Simulation summary

| formula | symmetry | system | experiment | theory | remark | result |
|---|---|---|---|---|---|---|
| AuSn4 | C2/c, #15 | - | - | r2SCAN | - | lattice constant a 6.585 Å; lattice constant b 11.92 Å; lattice constant c 6.486 Å |
| SnSiGe2 | P3m1 | - | - | PBE | - | lattice constant a 4.179 Å; lattice constant c 20.52 Å |
| B2NP | Cm, #8 | N-site O (O_N) (site 2 of 3), 1 in 6 | - | PBE | - | lattice constant a 15.38 Å; lattice constant b 2.971 Å; lattice constant c 5.084 Å; mean distance from the doped site to its 4 nearest neighbours 1.988 Å; change in volume per atom 3.886 % |
| BaAuInAs2 | P3m1, #156 | - | - | PBEsol | - | lattice constant a 4.447 Å; lattice constant c 7.924 Å |
| NaNO2 | Imm2, #44 | - | a = 3.502, b = 5.379, c = 5.521 Å (30 K, diffraction, on the paper's own axes), density = 2.168 g/cm³ (body-centered orthorhombic) | PBEsol | - | lattice constant a 3.556 Å; lattice constant b 5.411 Å; lattice constant c 5.519 Å; density 2.158 g/cm³; mean distance to the nearest neighbour 1.562 Å; shortest distance between two atoms 1.260 Å |
| ZrTi3Si8 | Amm2, #38 | Si-site As (As_Si) (next to 2 Si, 4 Ti and 2 Zr), 1 in 24 | - | r2SCAN | - | lattice constant a 7.171 Å; lattice constant b 3.574 Å; lattice constant c 14.00 Å; mean distance from the doped site to its 8 nearest neighbours 2.655 Å; change in volume per atom 0.592 % |
| ZrSnSSe3 | Cm, #8 | - | - | PBE+D3(BJ) | - | lattice constant a 13.63 Å; lattice constant b 3.728 Å; lattice constant c 6.613 Å; density 5.388 g/cm³; mean distance to the nearest neighbour 2.624 Å; β of the conventional cell 118.5 ° |
| HfSiO4 | P2_1, #4 | - | HfSiO4 (tetragonal, I41/amd): density = 7 g/cm³ (298 K) | PBEsol | - | lattice constant a 7.919 Å; lattice constant b 7.945 Å; lattice constant c 7.920 Å; density 3.607 g/cm³; mean distance to the nearest neighbour 1.723 Å; β of the conventional cell 90.45 ° |
| PtPd5Si3 | Cm | - | - | PBEsol | - | lattice constant a 6.518 Å; lattice constant b 11.08 Å; lattice constant c 3.474 Å |
| Ir2Pd | I4/mmm | Ni substituting for Ir, under -0.8% of biaxial strain in the (001) plane, 1 in 18 | - | PBEsol | - | lattice constant a 2.699 Å; lattice constant c 11.59 Å; mean distance from the doped site to its 12 nearest neighbours 2.678 Å; change in volume per atom -0.482 % |
| Al | C2/m | - | Al (fcc, Fm-3m): density = 2.7 g/cm³ | PBE | - | lattice constant a 4.938 Å; lattice constant b 2.848 Å; lattice constant c 2.866 Å; density 2.719 g/cm³; mean distance to the nearest neighbour 2.848 Å; mean distance from Al to its 12 nearest neighbours 2.856 Å |
| SnS2 | I4_1/amd, #141 | - | - | PBE | - | lattice constant a 7.460 Å; lattice constant c 10.54 Å |
| CoAl | R-3m, #166 | - | CoAl (B2, Pm-3m): density = 6.14 g/cm³ (from lattice parameters) | PBEsol | - | lattice constant a 2.683 Å; lattice constant c 11.57 Å; density 5.931 g/cm³; mean distance to the nearest neighbour 2.474 Å; shortest distance between two atoms 2.474 Å |
| In2Ga2S3Se | Pm, #6 | - | - | PBE | - | lattice constant a 4.991 Å; lattice constant b 3.879 Å; lattice constant c 10.27 Å |
| Pt2Ni2GeSi3 | Pm, #6 | - | - | PBEsol | - | lattice constant a 5.383 Å; lattice constant b 3.475 Å; lattice constant c 5.847 Å; β of the conventional cell 90.33 ° |
| GeSb2S2Te2 | - | free-standing 2D crystal | - | PBE | - | lattice constant a 4.084 Å; height between the outermost atoms 10.32 Å |
| low-temperature Li3AsO4 | - | O-site N (N_O) (site 3 of 3), 1 in 16 | - | r2SCAN | - | lattice constant a 6.227 Å; lattice constant b 5.377 Å; lattice constant c 4.999 Å; mean distance from the doped site to its 4 nearest neighbours 1.966 Å; change in volume per atom 0.983 % |
| NbSiC2 | R3m, #160 | - | - | PBE | - | lattice constant a 3.207 Å; lattice constant c 16.71 Å; density 4.855 g/cm³; mean distance to the nearest neighbour 1.967 Å; shortest distance between two atoms 1.928 Å |
| Fe2Co2PdPtNi2 | R3m, #160 | - | - | PBE | - | lattice constant a 2.640 Å; lattice constant c 50.12 Å; density 10.68 g/cm³; mean distance to the nearest neighbour 2.525 Å; mean distance from Ni to its 12 nearest neighbours 2.608 Å |
| Hf3ZrN4 | Imm2 | - | - | LDA | - | lattice constant a 3.112 Å; lattice constant b 10.73 Å; lattice constant c 5.391 Å |
| MgAuGa | P-62m, #189 | Au-site In (In_Au) (next to 6 Ga and 3 Mg), 16.7% In | - | PBEsol | - | lattice constant a 7.336 Å; lattice constant c 3.511 Å; mean distance from the doped site to its 9 nearest neighbours 2.859 Å; change in volume per atom 4.462 % |
| inverse Heusler Mn2RuSi | F-43m, #216 | - | a = 5.826 Å | PBEsol | doubtful | lattice constant a 5.729 Å; density 8.442 g/cm³; mean distance to the nearest neighbour 2.481 Å; mean distance from Si to its 8 nearest neighbours 2.481 Å |
| cubic Laves phase ZrMo2 | - | Zr-site W (W_Zr), 1 in 8 | - | PBE | - | lattice constant a 7.578 Å; mean distance from the doped site to its 16 nearest neighbours 3.153 Å; change in volume per atom -1.297 % |
| Pt2Al3 | P-3m1 | - | a = 4.207, c = 5.173 Å (Ni2Al3 type, powder XRD with LaB6 standard) | r2SCAN | - | lattice constant a 4.209 Å; lattice constant c 5.195 Å |